Computed values

β-silicon nitride (P6_3/m, No. 176), pressure: 7.5 GPa by DFT-PBEsol (remark: without LO-TO splitting) → top optical phonon 1078 cm-1; vs observed: Si3N4 (P63/m) at ambient pressure: highest zone-centre phonon = 1047 cm⁻¹ (Raman)
SnGeSe2, freestanding sheet, isotropic in-plane strain of +2.4% by DFT-HSE06 (remark: doubtful) → electron affinity 3.57 eV
ZrTi3N4 (Pm-3m, No. 221), -1% uniaxial deformation along [001] by DFT-PBEsol → density 6.040 g/cm³, mean distance to the nearest neighbour 2.137 Å, shortest distance from Ti to its first shell of neighbours 2.137 Å, longest distance from Ti to its first shell of neighbours 2.163 Å, mean transverse strain 0.223 %
rutile-type tungsten dioxide by DFT (LDA) → density of states within about 0.2 eV of the Fermi level 0.249 states/eV per atom
TaReS2Te2 (P3m1), +0.75% biaxial strain in the (0001) plane by DFT-PBE → density of states within about 0.2 eV of the Fermi level 0.839 states/eV per atom
Sc2CoSiN4 (P-6m2, No. 187) by DFT-PBE → density 4.159 g/cm³, mean distance to the nearest neighbour 1.939 Å, lattice constant a 3.269 Å, lattice constant c 10.05 Å, mean distance from the Co site to its 3 nearest neighbours 1.887 Å
GaAl3PAs3 (R3m, No. 160) by mBJ → calculated smallest direct gap 2.059 eV
In5Sn (R32), -2% biaxial strain in the (0001) plane by PBE+SOC (remark: doubtful) → energy relative to the unstrained cell 2.160 meV/atom
hafnium titanate (HfTiO4) (P-4m2, No. 115) by GW (G0W0@PBE) → calculated band gap 3.93 eV; vs observed: HfTiO4 (orthorhombic, Pbcn): optical gap = 3.42 eV (film, annealed, indirect allowed transition, XPS Hf:Ti 0.38:0.62, optical absorption)
Cd3SSeTe (P3m1) by PBE+D3 → energy of formation -0.54 eV/atom
Sn2Ge2P2IBr, sheet, -0.75% biaxial strain in its plane by DFT-r2SCAN → calculated band gap 1.09 eV
La2CCl (R-3m, No. 166) by DFT-PBEsol → resistivity times mean free path, ρλ (in the basal plane) 15.33 10⁻¹⁶ Ω m², resistivity times mean free path, ρλ (along c) 62.62 10⁻¹⁶ Ω m²